1. InPt<sub>3</sub> (No. 12), Pb<sub>In</sub> defect, sublattice concentration 1/8: PET-MAD-S 1.6 (machine-learned potential) substitution energy E<sub>sub</sub> 1.26 eV
2. L10 CoPt, Mn<sub>Pt</sub> defect, doped with 12.5% manganese: PBEsol+DMFT max. long-lived d moment (PM state) 3.610 μB, instantaneous d-shell moment (maximum over sites) 3.769 μB
3. Al<sub>15</sub>CoPd<sub>8</sub> (No. 216): DFT-HSE06 electronic density of states near the Fermi level (within about 0.4 eV) 0.337 states/eV per atom, spin polarization ratio near the Fermi energy -0.34 %, maximum spin magnetic moment on a single atom 2.113 μB
4. CoAg2Al2 (R3m): DFT (LDA) magnetic moment 0.25 μB/atom
5. OV<sub>8</sub> (No. 136): DFT (LDA) calculated bandgap energy 0.00 eV
6. Mn<sub>3</sub>O<sub>6</sub>W (No. 146): DFT-HSE06 calculated largest energy gap near the Fermi level 3.208 eV, calculated gap between the highest occupied and lowest unoccupied levels 3.208 eV, maximum spin magnetic moment on a single atom 4.391 μB; vs measured: ordered moment 4.2 μB (Ni3TeO6-type, for Mn, 5 K, neutron powder diffraction)
7. AgCuAl2Se4 (I-42m), (100) surface, 11.2 Å film: DFT-r2SCAN calculated bandgap energy 0.86 eV
8. Zr6AlGaSe2 (Amm2): optPBE-vdW formation enthalpy -0.68 eV/atom
9. CGeSi<sub>2</sub> (No. 8), V<sub>Si</sub>[0] defect (site 6 of 8), 48-atom host supercell: SOGGA electronic density of states near the Fermi level (within about 0.4 eV) 0.227 states/eV per atom
10. OSc<sub>2</sub>Y<sub>2</sub> (No. 123), Lu<sub>Sc</sub> defect (12-fold site), sublattice concentration 1/12: DFT-PBEsol electronic density of states near the Fermi level (within about 0.4 eV) 1.089 states/eV per atom
11. iron digermanide (No. 136), C<sub>i</sub>[0] defect, 24-atom host supercell: EV93 (remark: doubtful: the moment doesn't fit the electron count, so bands are partly filled on this k-mesh) reflectance at 589 nm 46.37 %, refractive index n (λ = 589 nm) 4.723, extinction coefficient at 589 nm 1.574, refractive index n (λ = 193 nm) 1.256, extinction coefficient at 193 nm 2.625
12. C<sub>4</sub>Hf<sub>2</sub>SiTi (No. 156): vdW-DF3-opt1 reciprocal of the direction-averaged inverse hole effective mass 3.083 m0
13. molybdenum(III) iodide (No. 59), Br<sub>I</sub> defect (site 2 of 4), sublattice concentration 1/24: rVV10 total magnetic moment per cell 0.000 μB, maximum spin magnetic moment on a single atom 1.837 μB
14. BiIrTh (No. 216), (110) surface, film thickness 4.8 Å: mTASK calculated lowest direct band-gap energy E<sub>dir</sub> 0.665 eV
15. Mo3B2 (P4/mbm), Gd substituting for Mo (12-fold site), 1 in 18: DFT-r2SCAN substitution energy E<sub>sub</sub> 2.91 eV
16. Ge<sub>2</sub>Mo<sub>2</sub>Si<sub>8</sub>W<sub>3</sub> (No. 12), Zn<sub>Ge</sub> defect, sublattice concentration 1/6: DFT-r2SCAN substitution energy E<sub>sub</sub> 0.31 eV
17. Al<sub>3</sub>InSr<sub>2</sub>Zn<sub>4</sub> (No. 115): DFT-r2SCAN electronic density of states near the Fermi level (within about 0.4 eV) 0.356 states/eV per atom
18. Br<sub>2</sub>Li<sub>5</sub>N (No. 71), Br<sub>i</sub>[0] defect, 40-atom host supercell: rMGGAC total magnetic moment per cell 1 μB, maximum spin magnetic moment on a single atom 0.600 μB
19. CGe<sub>3</sub>Y<sub>5</sub> (No. 193), Si<sub>Ge</sub> defect, sublattice concentration 1/12: DFT-HSE06 (remark: doubtful: it includes the strain energy of another functional's geometry) substitution energy E<sub>sub</sub> 0.39 eV
20. MnS<sub>4</sub>Sc<sub>2</sub> (No. 12), N<sub>S</sub> defect (4-fold site), sublattice concentration 1/16: MACE-MPA-0 (machine-learned potential) substitution energy E<sub>sub</sub> 1.47 eV
21. Cd<sub>2</sub>MgS<sub>2</sub>Se (No. 44), (100) surface, film thickness 4.1 Å: HISS EA 3.24 eV
22. cubic calcium zirconium hexafluoride, (001) surface, film thickness 12.8 Å: DFT (LDA) ionization potential 9.72 eV
23. In<sub>8</sub>Sn<sub>3</sub> (No. 12), (100) surface, film thickness 5.1 Å: HSE12 calculated bandgap energy 0.00 eV
24. Ag<sub>4</sub>Cu (No. 123), (110) surface, film thickness 8.1 Å: EAM (force field) specific surface energy 0.97 J/m2
25. Sc2Mn2CSi2(100) surface (I4/mmm), 7.5 Å slab: DFT-PBEsol magnetic moment 0.23 μB/atom
26. AlFe<sub>2</sub> (No. 141), (001) surface, film thickness 11.2 Å: GAM electronic density of states near the Fermi level (within about 0.2 eV) 0.677 states/eV per atom, spin polarization ratio near the Fermi energy -41.99 %, maximum spin magnetic moment on a single atom 2.667 μB
27. WReS2Se2 (Cm), nanosheet, 2-layer: r²SCAN+rVV10 electronic density of states near the Fermi level (within about 0.2 eV) 0.450 states/eV per atom
28. PPt<sub>5</sub>Ti (No. 123), Te<sub>P</sub> defect, sublattice concentration 1/4: DFT (LDA) (remark: doubtful: it includes the strain energy of another functional's geometry) substitution energy E<sub>sub</sub> 2.73 eV
29. BaPSb<sub>2</sub> (No. 12), V<sub>Ba</sub>[0] defect, 32-atom host supercell: DFT-PBEsol calculated gap between the highest occupied and lowest unoccupied levels 0.000 eV
30. As<sub>4</sub>NiPd<sub>2</sub>PtY<sub>4</sub> (No. 6): r²SCAN-L (remark: doubtful: it includes the strain energy of another functional's geometry) ΔE<sub>mix</sub> vs. Pmc21 Y<sub>2</sub>NiPdAs<sub>2</sub> and Pmc21 Y<sub>2</sub>PdPtAs<sub>2</sub> 6.521 meV per atom
31. AsPd<sub>14</sub>Zn (No. 38), Zn<sub>Pd</sub>[0] defect (site 2 of 7), 32-atom cell, μ<sub>i</sub> = μ<sub>i</sub>(pure element): DFT-HSE06 (remark: doubtful: it includes the strain energy of another functional's geometry) ΔE<sub>f</sub> -1.71 eV
32. Mg<sub>3</sub>Pd<sub>2</sub>RuSn<sub>3</sub> (No. 189), (10-10) surface, film thickness 19.7 Å: DFT-HSE06 (remark: doubtful: it includes the strain energy of another functional's geometry) specific surface energy 1.06 J/m2